Calculated properties

InAl3N3P (Pm) / PET-OMAD-S (machine-learned potential) / cell volume per atom 14 Å3/atom
Cu2GeS3 (copper germanium sulfide) (Cmc21) / PBEsol / cell volume per atom 18 Å3/atom
alpha-AgGaO2 (R-3m), +2% uniaxial strain along [11-20] / LDA / cell volume per atom 12 Å3/atom; vs experimental value: unstrained AgGaO2 (Pna21): volume = 13.59 Å³/atom (293 K, diffraction)
AlBi4In3 (R3m) / optB88-vdW / cell volume per atom 39 Å3/atom